- Ti₃CuAl₂ in P3m1: PET-OMat-S (machine-learned potential) volume 16 Å³ per atom
- Cd₂ZnTe₃ in P3m1: WC volume 32 Å³ per atom
- Hf₃ZrC₄ in Pmmm: r²SCAN volume 13 Å³ per atom
- LuSbSe in I4/mmm: r²SCAN volume 24 Å³ per atom
- CaTi₂Ga₄ in I4/mmm: PBEsol volume 17 Å³ per atom
- ZnBAlS4 in I-4: r²SCAN volume 19 Å³ per atom
- Hf₅Ga₂C₃ in R-3m, at 8 GPa: PET-OMAD-S (machine-learned potential) volume 14 Å³ per atom
- CdSiN2 in I-42d: r²SCAN volume 12 Å³ per atom
- Ba₄CaTe₅ in R-3m: MACE-MPA-0 (machine-learned potential) volume 42 Å³ per atom
- MnP-type IrSi in Pnma: PBEsol volume 14 Å³ per atom; vs measured: volume = 13.99 Å³/atom (diffraction)
- SrPtAs₂ in P2/m: OFR2 volume 23 Å³ per atom
- Zr4Ta4SiGe3 in Amm2: r²SCAN volume 19 Å³ per atom
- MgScNO in P4/mmm, at 6 GPa: WC volume 10 Å³ per atom
- Mg2InRu3Ir3Sn3 in Imm2: SevenNet-l3i5 (machine-learned potential) volume 16 Å³ per atom
- NaBaYWO6 in F-43m: PBEsol volume 14 Å³ per atom
- Ba₂LaPt₃Sn₃ in R32: HSEsol volume 27 Å³ per atom
- SrMg₂P₂ in P-3m1, +0.8% uniaxial strain along [0001]: PET-MAD-S 1.6+D3(BJ) (machine-learned potential) volume 23 Å³ per atom
- Rb₂Li₂ThO₄ in C2/m, +1.5% biaxial strain in the (010) plane: r2SCAN+D3(BJ)-ATM volume 16 Å³ per atom
- PtAs2 in Pa-3: LDA volume 18 Å³ per atom; vs measured: volume = 17.70 Å³/atom (diffraction)
- W₇Ag in C2/m: SevenNet-0 (machine-learned potential) volume 16 Å³ per atom
- Hg₂SnSiP₄ in I-4: r2SCAN+rVV10 volume 23 Å³ per atom
- TlBr₂I in P6₃/mmc: HISS volume 50 Å³ per atom
- CaYZn2Ge2 in P-3m1: HSE06 volume 21 Å³ per atom
- InSb-I, +1.2% uniaxial strain along [110]: PET-MAD-S 1.6 (machine-learned potential) volume 35 Å³ per atom; vs measured: unstrained InSb (F-43m): volume = 33.98 Å³/atom (diffraction)